Calculated properties

When ordered GaAs0.25P0.75 (Amm2) is calculated with r²SCAN+rVV10, the lattice thermal conductivity along a at 300 K by the Boltzmann equation in r2SCAN is 52.11 W/(m K), the lattice thermal conductivity along b at 300 K by the Boltzmann equation in r2SCAN is 46.11 W/(m K), the lattice thermal conductivity along c at 300 K by the Boltzmann equation in r2SCAN is 44.06 W/(m K), the free path beyond which half of the heat is carried at 300 K by the Boltzmann equation in r2SCAN is 418.5 nm, the mean lattice thermal conductivity with one isotope of each element at 300 K by the Boltzmann equation in r2SCAN is 49.21 W/(m K) and the share of the heat-carrying phonons' scattering that is by four-phonon collisions at 300 K by the Boltzmann equation in r2SCAN is 9.5 %. When BeSnSb2 (I-42d) is calculated with r²SCAN+rVV10, the lattice thermal conductivity along a at 300 K by the Boltzmann equation in r2SCAN is 21.05 W/(m K), the lattice thermal conductivity along b at 300 K by the Boltzmann equation in r2SCAN is 21.05 W/(m K), the lattice thermal conductivity along c at 300 K by the Boltzmann equation in r2SCAN is 18.41 W/(m K), the free path beyond which half of the heat is carried at 300 K by the Boltzmann equation in r2SCAN is 663.9 nm, the mean lattice thermal conductivity with one isotope of each element at 300 K by the Boltzmann equation in r2SCAN is 20.73 W/(m K) and the share of the heat-carrying phonons' scattering that is by four-phonon collisions in r2SCAN with dispersion forces at 300 K is 7.5 %. We ran r²SCAN+rVV10 on HgCd4Te5 (R3m) and found that its lattice thermal conductivity along a at 300 K by the Boltzmann equation in r2SCAN is 1.46 W/(m K), its lattice thermal conductivity along b at 300 K by the Boltzmann equation in r2SCAN is 1.46 W/(m K), its lattice thermal conductivity along c at 300 K by the Boltzmann equation in r2SCAN is 0.99 W/(m K), its free path beyond which half of the heat is carried at 300 K by the Boltzmann equation in r2SCAN is 22.1 nm, its mean lattice thermal conductivity with one isotope of each element at 300 K by the Boltzmann equation in r2SCAN is 1.31 W/(m K) and its share of the heat-carrying phonons' scattering that is by four-phonon collisions at 300 K by the Boltzmann equation in r2SCAN is 39.0 %. We ran r²SCAN+rVV10 on ordered Mg0.75Hg0.25S (P-43m) and found that its lattice thermal conductivity along a at 300 K by the Boltzmann equation in r2SCAN is 5.15 W/(m K), its lattice thermal conductivity along b at 300 K by the Boltzmann equation in r2SCAN is 5.15 W/(m K), its lattice thermal conductivity along c at 300 K by the Boltzmann equation in r2SCAN is 5.15 W/(m K), its free path beyond which half of the heat is carried at 300 K by the Boltzmann equation in r2SCAN is 17.7 nm, its mean lattice thermal conductivity with one isotope of each element at 300 K by the Boltzmann equation in r2SCAN is 5.26 W/(m K) and its share of the heat-carrying phonons' scattering that is by four-phonon collisions at 300 K by the Boltzmann equation in r2SCAN is 23.8 %. We ran r²SCAN+rVV10 on InSe2 (P21/c) and found that its lattice thermal conductivity along a at 300 K by the Boltzmann equation in r2SCAN is 0.67 W/(m K), its lattice thermal conductivity along b at 300 K by the Boltzmann equation in r2SCAN is 3.06 W/(m K), its lattice thermal conductivity along c at 300 K by the Boltzmann equation in r2SCAN is 1.52 W/(m K), its free path beyond which half of the heat is carried at 300 K by the Boltzmann equation in r2SCAN is 15.5 nm, its mean lattice thermal conductivity with one isotope of each element at 300 K by the Boltzmann equation in r2SCAN is 1.75 W/(m K) and its share of the heat-carrying phonons' scattering that is by four-phonon collisions at 300 K by the Boltzmann equation in r2SCAN is 11.1 %. When ordered In0.875Al0.125P (F-43m) is calculated with r2SCAN meta-GGA, the lattice thermal conductivity along a at 300 K by the Boltzmann equation in r2SCAN is 36.78 W/(m K), the lattice thermal conductivity along b at 300 K by the Boltzmann equation in r2SCAN is 36.78 W/(m K), the lattice thermal conductivity along c at 300 K by the Boltzmann equation in r2SCAN is 36.78 W/(m K), the free path beyond which half of the heat is carried at 300 K by the Boltzmann equation in r2SCAN is 504.9 nm, the mean lattice thermal conductivity with one isotope of each element at 300 K by the Boltzmann equation in r2SCAN is 37.12 W/(m K) and the share of the heat-carrying phonons' scattering that is by four-phonon collisions at 300 K by the Boltzmann equation in r2SCAN is 17.0 %. We ran r2SCAN meta-GGA on Cs2Li3GaO4 (Ibam) and found that its lattice thermal conductivity along a at 300 K by the Boltzmann equation in r2SCAN is 4.46 W/(m K), its lattice thermal conductivity along b at 300 K by the Boltzmann equation in r2SCAN is 3.94 W/(m K), its lattice thermal conductivity along c at 300 K by the Boltzmann equation in r2SCAN is 0.84 W/(m K), its free path beyond which half of the heat is carried at 300 K by the Boltzmann equation in r2SCAN is 6.2 nm, its mean lattice thermal conductivity with one isotope of each element at 300 K by the Boltzmann equation in r2SCAN is 3.10 W/(m K) and its share of the heat-carrying phonons' scattering that is by four-phonon collisions at 300 K by the Boltzmann equation in r2SCAN is 14.0 %. When SrAlTaO5 (C2/c) is calculated with r2SCAN meta-GGA, the lattice thermal conductivity along a at 300 K by the Boltzmann equation in r2SCAN is 4.73 W/(m K), the lattice thermal conductivity along b at 300 K by the Boltzmann equation in r2SCAN is 3.22 W/(m K), the lattice thermal conductivity along c at 300 K by the Boltzmann equation in r2SCAN is 4.48 W/(m K), the free path beyond which half of the heat is carried at 300 K by the Boltzmann equation in r2SCAN is 15.7 nm, the mean lattice thermal conductivity with one isotope of each element at 300 K by the Boltzmann equation in r2SCAN is 4.39 W/(m K) and the share of the heat-carrying phonons' scattering that is by four-phonon collisions at 300 K by the Boltzmann equation in r2SCAN is 11.7 %. We ran r2SCAN meta-GGA on Ca5VN5 (Pbcm) and found that its lattice thermal conductivity along a at 300 K by the Boltzmann equation in r2SCAN is 4.05 W/(m K), its lattice thermal conductivity along b at 300 K by the Boltzmann equation in r2SCAN is 4.17 W/(m K), its lattice thermal conductivity along c at 300 K by the Boltzmann equation in r2SCAN is 4.73 W/(m K), its free path beyond which half of the heat is carried at 300 K by the Boltzmann equation in r2SCAN is 34.0 nm, its mean lattice thermal conductivity with one isotope of each element at 300 K by the Boltzmann equation in r2SCAN is 4.37 W/(m K) and its share of the heat-carrying phonons' scattering that is by four-phonon collisions at 300 K by the Boltzmann equation in r2SCAN is 4.6 %. When chalcopyrite AgGaSe2 is calculated with r2SCAN meta-GGA, the lattice thermal conductivity along a at 300 K by the Boltzmann equation in r2SCAN is 0.87 W/(m K), the lattice thermal conductivity along b at 300 K by the Boltzmann equation in r2SCAN is 0.87 W/(m K), the lattice thermal conductivity along c at 300 K by the Boltzmann equation in r2SCAN is 0.77 W/(m K), the free path beyond which half of the heat is carried at 300 K by the Boltzmann equation in r2SCAN is 8.8 nm, the mean lattice thermal conductivity with one isotope of each element at 300 K by the Boltzmann equation in r2SCAN is 0.84 W/(m K) and the share of the heat-carrying phonons' scattering that is by four-phonon collisions at 300 K by the Boltzmann equation in r2SCAN is 34.0 %. In experiments on it, the thermal conductivity is 1.1 W/(m K) (single crystal, in the basal plane) and the thermal conductivity is 1 W/(m K) (single crystal, along c). We ran r2SCAN meta-GGA on SrSc2O4 (Cmcm) and found that its lattice thermal conductivity along a at 300 K by the Boltzmann equation in r2SCAN is 11.27 W/(m K), its lattice thermal conductivity along b at 300 K by the Boltzmann equation in r2SCAN is 6.90 W/(m K), its lattice thermal conductivity along c at 300 K by the Boltzmann equation in r2SCAN is 7.89 W/(m K), its free path beyond which half of the heat is carried at 300 K by the Boltzmann equation in r2SCAN is 32.3 nm, its mean lattice thermal conductivity with one isotope of each element at 300 K by the Boltzmann equation in r2SCAN is 8.71 W/(m K) and its share of the heat-carrying phonons' scattering that is by four-phonon collisions at 300 K by the Boltzmann equation in r2SCAN is 5.9 %. When In2Si2O7 (P21/c) is calculated with r2SCAN meta-GGA, the lattice thermal conductivity along a at 300 K by the Boltzmann equation in r2SCAN is 7.52 W/(m K), the lattice thermal conductivity along b at 300 K by the Boltzmann equation in r2SCAN is 6.24 W/(m K), the lattice thermal conductivity along c at 300 K by the Boltzmann equation in r2SCAN is 6.51 W/(m K), the free path beyond which half of the heat is carried at 300 K by the Boltzmann equation in r2SCAN is 48.7 nm, the mean lattice thermal conductivity with one isotope of each element at 300 K by the Boltzmann equation in r2SCAN is 6.84 W/(m K) and the share of the heat-carrying phonons' scattering that is by four-phonon collisions at 300 K by the Boltzmann equation in r2SCAN is 7.4 %. When sphalerite ZnTe is calculated with r2SCAN meta-GGA, the lattice thermal conductivity along a at 300 K by the Boltzmann equation in r2SCAN is 19.22 W/(m K), the lattice thermal conductivity along b at 300 K by the Boltzmann equation in r2SCAN is 19.22 W/(m K), the lattice thermal conductivity along c at 300 K by the Boltzmann equation in r2SCAN is 19.22 W/(m K), the free path beyond which half of the heat is carried at 300 K by the Boltzmann equation in r2SCAN is 471.3 nm, the mean lattice thermal conductivity with one isotope of each element at 300 K by the Boltzmann equation in r2SCAN is 20.06 W/(m K) and the share of the heat-carrying phonons' scattering that is by four-phonon collisions at 300 K by the Boltzmann equation in r2SCAN is 23.0 %. As measured, it has a thermal conductivity of 0.18 W/(cm K) (300 K, lattice part) and a thermal conductivity of 18 W/(m K) (300 K). We ran r2SCAN meta-GGA on MgCd2S3 (Cmc21) and found that its lattice thermal conductivity along a at 300 K by the Boltzmann equation in r2SCAN is 5.99 W/(m K), its lattice thermal conductivity along b at 300 K by the Boltzmann equation in r2SCAN is 6.66 W/(m K), its lattice thermal conductivity along c at 300 K by the Boltzmann equation in r2SCAN is 7.42 W/(m K), its free path beyond which half of the heat is carried at 300 K by the Boltzmann equation in r2SCAN is 178.4 nm, its mean lattice thermal conductivity with one isotope of each element at 300 K by the Boltzmann equation in r2SCAN is 6.83 W/(m K) and its share of the heat-carrying phonons' scattering that is by four-phonon collisions at 300 K by the Boltzmann equation in r2SCAN is 17.1 %. We ran r²SCAN+rVV10 on Sb2S3 (P21/c) and found that its lattice thermal conductivity along a at 300 K by the Boltzmann equation in r2SCAN is 1.89 W/(m K), its lattice thermal conductivity along b at 300 K by the Boltzmann equation in r2SCAN is 0.75 W/(m K), its lattice thermal conductivity along c at 300 K by the Boltzmann equation in r2SCAN is 2.97 W/(m K), its free path beyond which half of the heat is carried at 300 K by the Boltzmann equation in r2SCAN is 21.2 nm, its mean lattice thermal conductivity with one isotope of each element at 300 K by the Boltzmann equation in r2SCAN is 1.93 W/(m K) and its share of the heat-carrying phonons' scattering that is by four-phonon collisions at 300 K by the Boltzmann equation in r2SCAN is 9.5 %. In experiments on Sb2S3 (Pnma), the thermal conductivity is 1.3 W/(m K) (300 K). We ran r²SCAN+rVV10 on CuGa2AsSe2 (I-4m2) and found that its lattice thermal conductivity along a at 300 K by the Boltzmann equation in r2SCAN is 11.77 W/(m K), its lattice thermal conductivity along b at 300 K by the Boltzmann equation in r2SCAN is 11.77 W/(m K), its lattice thermal conductivity along c at 300 K by the Boltzmann equation in r2SCAN is 8.12 W/(m K), its free path beyond which half of the heat is carried at 300 K by the Boltzmann equation in r2SCAN is 127.0 nm, its mean lattice thermal conductivity with one isotope of each element at 300 K by the Boltzmann equation in r2SCAN is 10.70 W/(m K) and its share of the heat-carrying phonons' scattering that is by four-phonon collisions at 300 K by the Boltzmann equation in r2SCAN is 13.5 %. We ran r²SCAN+rVV10 on Ho3GaTe2 (Immm) (remark: without scattering by electrons; metallic, and in good metals electrons carry most of the heat; the lattice part leaves out scattering by electrons, so may be too high) and found that its lattice thermal conductivity along a at 300 K by the Boltzmann equation in r2SCAN is 11.89 W/(m K), its lattice thermal conductivity along b at 300 K by the Boltzmann equation in r2SCAN is 13.12 W/(m K), its lattice thermal conductivity along c at 300 K by the Boltzmann equation in r2SCAN is 10.59 W/(m K), its mean lattice thermal conductivity with one isotope of each element at 300 K by the Boltzmann equation in r2SCAN is 11.99 W/(m K) and its lattice thermal conductivity in its best direction at 300 K by the Boltzmann equation in r2SCAN is 13.12 W/(m K). We ran r²SCAN+rVV10 on Ag2CdZn3Ga2S8 (P1) and found that its lattice thermal conductivity along a at 300 K by the Boltzmann equation in r2SCAN is 3.11 W/(m K), its lattice thermal conductivity along b at 300 K by the Boltzmann equation in r2SCAN is 2.76 W/(m K), its lattice thermal conductivity along c at 300 K by the Boltzmann equation in r2SCAN is 2.90 W/(m K), its free path beyond which half of the heat is carried at 300 K by the Boltzmann equation in r2SCAN is 125.2 nm, its mean lattice thermal conductivity with one isotope of each element at 300 K by the Boltzmann equation in r2SCAN is 2.95 W/(m K) and its share of the heat-carrying phonons' scattering that is by four-phonon collisions at 300 K by the Boltzmann equation in r2SCAN is 22.2 %. When GaGeO3 (P-31m) is calculated with r2SCAN meta-GGA, the lattice thermal conductivity along a at 300 K by the Boltzmann equation in r2SCAN is 30.06 W/(m K), the lattice thermal conductivity along b at 300 K by the Boltzmann equation in r2SCAN is 30.06 W/(m K), the lattice thermal conductivity along c at 300 K by the Boltzmann equation in r2SCAN is 20.11 W/(m K), the free path beyond which half of the heat is carried at 300 K by the Boltzmann equation in r2SCAN is 184.7 nm, the mean lattice thermal conductivity with one isotope of each element at 300 K by the Boltzmann equation in r2SCAN is 27.28 W/(m K) and the share of the heat-carrying phonons' scattering that is by four-phonon collisions at 300 K by the Boltzmann equation in r2SCAN is 3.0 %. We ran r²SCAN+rVV10 on ordered ZnSe0.25S0.75 (R3m) and found that its lattice thermal conductivity along a at 300 K by the Boltzmann equation in r2SCAN is 19.77 W/(m K), its lattice thermal conductivity along b at 300 K by the Boltzmann equation in r2SCAN is 19.77 W/(m K), its lattice thermal conductivity along c at 300 K by the Boltzmann equation in r2SCAN is 17.88 W/(m K), its free path beyond which half of the heat is carried at 300 K by the Boltzmann equation in r2SCAN is 253.1 nm, its mean lattice thermal conductivity with one isotope of each element at 300 K by the Boltzmann equation in r2SCAN is 20.18 W/(m K) and its share of the heat-carrying phonons' scattering that is by four-phonon collisions at 300 K by the Boltzmann equation in r2SCAN is 16.2 %. When BeB2C2 (Pmmn) is calculated with r2SCAN meta-GGA, the lattice thermal conductivity along a at 300 K by the Boltzmann equation in r2SCAN is 164.20 W/(m K), the lattice thermal conductivity along b at 300 K by the Boltzmann equation in r2SCAN is 42.74 W/(m K), the lattice thermal conductivity along c at 300 K by the Boltzmann equation in r2SCAN is 159.64 W/(m K), the free path beyond which half of the heat is carried at 300 K by the Boltzmann equation in r2SCAN is 179.0 nm, the mean lattice thermal conductivity with one isotope of each element at 300 K by the Boltzmann equation in r2SCAN is 130.53 W/(m K) and the share of the heat-carrying phonons' scattering that is by four-phonon collisions at 300 K by the Boltzmann equation in r2SCAN is 3.6 %. When NiTeO4 (P21/c) is calculated with r2SCAN meta-GGA (remark: without scattering by spins), the lattice thermal conductivity along a at 300 K by the Boltzmann equation in r2SCAN is 15.62 W/(m K), the lattice thermal conductivity along b at 300 K by the Boltzmann equation in r2SCAN is 16.25 W/(m K), the lattice thermal conductivity along c at 300 K by the Boltzmann equation in r2SCAN is 23.47 W/(m K), the mean lattice thermal conductivity with one isotope of each element at 300 K by the Boltzmann equation in r2SCAN is 19.53 W/(m K) and the lattice thermal conductivity in its best direction at 300 K by the Boltzmann equation in r2SCAN is 25.25 W/(m K). We ran r²SCAN+rVV10 on Cu2CdGeTeSe3 (Cm) and found that its lattice thermal conductivity along a at 300 K by the Boltzmann equation in r2SCAN is 3.87 W/(m K), its lattice thermal conductivity along b at 300 K by the Boltzmann equation in r2SCAN is 4.03 W/(m K), its lattice thermal conductivity along c at 300 K by the Boltzmann equation in r2SCAN is 3.55 W/(m K), its free path beyond which half of the heat is carried at 300 K by the Boltzmann equation in r2SCAN is 122.3 nm, its mean lattice thermal conductivity with one isotope of each element at 300 K by the Boltzmann equation in r2SCAN is 3.77 W/(m K) and its share of the heat-carrying phonons' scattering that is by four-phonon collisions at 300 K by the Boltzmann equation in r2SCAN is 15.2 %. We ran r2SCAN meta-GGA on NaCa3RuO6 (R-3c) (remark: without scattering by spins) and found that its lattice thermal conductivity along a at 300 K by the Boltzmann equation in r2SCAN is 4.33 W/(m K), its lattice thermal conductivity along b at 300 K by the Boltzmann equation in r2SCAN is 4.33 W/(m K), its lattice thermal conductivity along c at 300 K by the Boltzmann equation in r2SCAN is 5.47 W/(m K), its mean lattice thermal conductivity with one isotope of each element at 300 K by the Boltzmann equation in r2SCAN is 4.74 W/(m K) and its lattice thermal conductivity in its best direction at 300 K by the Boltzmann equation in r2SCAN is 5.47 W/(m K).